Within PET-OMat-S (machine-learned potential), Cu2ClBr (Pmc21) is found to have a cell volume per atom of 21.4 Å³ per atom.

ordered Zn$_{0.5}$Hg$_{0.5}$S (Pmn2$_1$) was studied in Stillinger-Weber (force field), where its cell volume per atom equals 22.4 Å³ per atom.

Within DFT-PBEsol, Li2TaNbO6 (R3) (2 + 2 superlattice) is found to have a cell volume per atom of 10.5 Å³ per atom.

V$_6$NiSi (Pm$\bar{3}$) (1 + 1 superlattice) was studied in MACE-MPA-0 (machine-learned potential), where its cell volume per atom equals 12.6 Å³ per atom.

Within DFT-PBE, MnFeCo$_6$ (Pmm2) (2 + 2 superlattice) (remark: doubtful) is found to have a cell volume per atom of 10.9 Å³ per atom.

Within DFT (r2SCAN), Ag$_3$Au$_3$Sn$_2$ (P$\bar{6}$m2) is found to have a cell volume per atom of 19.0 Å³ per atom.

Within MACE-MPA-0+D3(BJ) (machine-learned potential), CsO (Immm) is found to have a cell volume per atom of 27.3 Å³ per atom. In experiments on it, the volume is 26.11 Å³/atom (diffraction).

Within PET-OMAD-S (machine-learned potential), CsKSn2P2 (P3m1) (2 + 2 superlattice) is found to have a cell volume per atom of 30.6 Å³ per atom.

LiAgTa$_2$O$_6$ (R$\bar{3}$) (2 + 2 superlattice) was studied in DFT-PBEsol, where its cell volume per atom equals 11.4 Å³ per atom.

chalcopyrite AgAlS2 (I-42d) was studied in DFT-PBEsol, where its cell volume per atom equals 20.7 Å³ per atom. When it is measured, the volume is 20.80 Å³/atom (diffraction).

Within DFT-PBE, PbSnSSe (R3m) is found to have a cell volume per atom of 27.4 Å³ per atom.

CoPtCu$_2$ (P4mm) was studied in PET-OMat-S (machine-learned potential), where its cell volume per atom equals 12.7 Å³ per atom.

Within DFT-PBEsol, TaAlAg$_2$ (Pccm) (2 + 2 superlattice) is found to have a cell volume per atom of 16.7 Å³ per atom.

Within PET-OMAD-S (machine-learned potential), B$_4$AsPSb$_2$ (R3m) (2 + 2 superlattice) is found to have a cell volume per atom of 15.1 Å³ per atom.

Within DFT-PBE, ordered Mo$_{0.5}$W$_{0.5}$O$_3$ (P2$_1$/m) (2 + 2 superlattice) is found to have a cell volume per atom of 14.5 Å³ per atom.

AgAu (P3m1) (2 + 2 superlattice) was studied in EAM (force field), where its cell volume per atom equals 17.0 Å³ per atom.